Calculated properties

## ScPb₂TaO₆ (Pmm2), uniaxial strain ∥ [001]: +1%
MACE-MPA-0 (machine-learned potential) results
V/N: 14.3 Å3/atom

## MgCdHgSe₃ (P3m1), (112̄0) in-plane biaxial strain of -0.8%
mBJ results
CBM effective mass: 0.15 m₀

## InAgO (Cmme)
DFT-PBE results
V/N: 20.7 Å3/atom

## elemental silver (R3̄m), under 8 GPa pressure
DFT-PBEsol results
average DOS within approximately ±0.2 eV of the Fermi level: 0.264 states/eV per atom
Fermi velocity averaged over the Fermi surface: 13.14 10⁵ m/s

## LaMnO3 (Pnma)
PBE+U results
formation enthalpy: -3.02 eV per atom
lab value: formation enthalpy -1425 kJ/mol, or -2.954 eV/atom (298.15 K, experimental standard enthalpy)

## MoSSe, sheet, +1.2% uniaxial strain along a shortest lattice vector
DFT-HSE06 results
remark: doubtful
electron affinity: 3.74 eV

## 1T-platinum(IV) sulfide, in the PtSe₂ lattice
DFT-HSE06 results
calculated band gap Eg: 0.71 eV
lab value: unstrained PtS2 (P-3m1): band gap 0.95 eV

## SnSi₅ (P2₁/m), (001) in-plane biaxial strain of -2%
GFN1-xTB (tight binding) results
V/N: 22.8 Å3/atom

## HfGe2SiO8 (P2)
SevenNet-l3i5 (machine-learned potential) results
wavenumber of the lowest-lying optical phonon at the Brillouin zone centre (negative if imaginary): 113.4 cm⁻¹

## Ge3Si3N8 (Pm), +1.5% uniaxial strain along [100]
DFT-PBE results
calculated Eg^dir: 3.057 eV

## strontia (Fm3̄m), in the BaO lattice
PBE+D3 results
calculated band gap Eg: 2.50 eV
lab value: unstrained SrO (NaCl type, Fm-3m): band gap 6.0 eV (approximate)

## iridium
PW91 results
V/N: 14.6 Å3/atom
lab value: volume 14.15 Å³/atom (diffraction)

## Nb₂W₂C₃N (Fmm2)
PW91 results
remark: doubtful: it includes the strain energy of another functional's geometry
formation enthalpy: -0.39 eV per atom

## Hf3TiN4 (R-3m), +2.4% biaxial strain in the (10-10) plane, other dimensions held
DFT-PBE results
average DOS within approximately ±0.2 eV of the Fermi level: 0.351 states/eV per atom
energy relative to the unstrained structure: 23.43 meV per atom
average in-plane stress (σxx + σyy)/2 (tensile > 0): 13.44 GPa

## TiZr2O6 (Immm), at 2.5 GPa
DFT (LDA) results
calculated band gap Eg: 1.78 eV

## SnMgO₂ (P4mm)
mBJ results
CBM effective mass: 0.57 m₀

## Pb2LaTaO6 (C2/m)
DFT-PBEsol results
formation enthalpy: -2.38 eV per atom

## Li₆SiWO₈ (Pm)
PET-OMAD-S (machine-learned potential) results
wavenumber of the lowest-lying optical phonon at the Brillouin zone centre (negative if imaginary): 117.8 cm⁻¹

## TiWRuAl₂ (I4mm), uniaxial strain ∥ [100]: -1%
MACE-MPA-0 (machine-learned potential) results
V/N: 14.9 Å3/atom

## hafnium germanate (R3̄m), in the HfZrO₄ lattice
DFT-PBE results
hole effective mass mh* harmonically averaged over directions: 1.026 m₀

## ordered Hf₀.₅Ti₀.₅Si₂ (Amm2), (010) in-plane biaxial strain of -1.5%
DFT-PBE results
largest Si–ligand distance in the first coordination shell: 2.795 Å
εzz (z normal to the (010) plane): 1.103 %

## cadmium chromium sulfide thiospinel
DFT-PBE results
ρ_calc: 4.183 g/cc
mean NN distance: 2.437 Å
lattice parameter a: 10.31 Å
Cd-site bond length averaged over the 4 nearest neighbours: 2.516 Å
lab value: density 4.23 g/cm³ (spinel, experimental density), a = 10.21 Å (spinel)

## Fe2CoPd2Ni3 (C2/m), -0.8% biaxial strain in the (010) plane
DFT-PBEsol results
largest Pd–ligand distance in the first coordination shell: 2.583 Å

## Li₂Fe₃TeO₈ (P6₃mc), (0001) in-plane biaxial strain of +4.5%
DFT-PBE results
remark: doubtful
average DOS within approximately ±0.4 eV of the Fermi level: 0.455 states/eV per atom
spin polarization P close to the Fermi level: -50.88 %

## PbSnSTe (R3m)
DFT-HSE06 results
calculated band gap Eg: 0.33 eV

## WC-type molybdenum monocarbide, +1.5% [11̄00]/[112̄0] shear strain
PET-OMAD-S (machine-learned potential) results
wavenumber of the lowest-lying optical phonon at the Brillouin zone centre (negative if imaginary): 578.7 cm⁻¹

## WMoSe₂Te₂ (P3m1), (0001) in-plane biaxial strain of -2%
rev-vdW-DF2 results
remark: doubtful
energy relative to the unstrained structure: 11.00 meV per atom

## Ga₅AlN₆ (Cm), (001) in-plane biaxial strain of -3%
PET-OMAD-S+D3(BJ) (machine-learned potential) results
V/N: 10.6 Å3/atom

## vanadyl molybdate (P4/n), (001) in-plane biaxial strain of -1.2%
DFT-r2SCAN results
largest local magnetic moment (spin contribution): 0.935 μB
lab value: unstrained VMoO5 (P4/n): ordered moment 0.41 μB (for V, 2 K, neutron powder diffraction)

## Sr₂ZrSnO₆ (Pmm2)
rigid-ion Morse (force field) results
remark: doubtful
K0: 168 GPa

## RuPt2NiSi2 (R-3m), at 5 GPa
DFT (LDA) results
average DOS within approximately ±0.2 eV of the Fermi level: 0.914 states/eV per atom

## ordered W₀.₅Mo₀.₅N (P3m1), under biaxial strain of -2.4% in the (0001) plane, other dimensions fixed
DFT-PBE results
mean NN distance: 2.136 Å
shortest N nearest-neighbour distance: 2.114 Å
largest N–ligand distance in the first coordination shell: 2.218 Å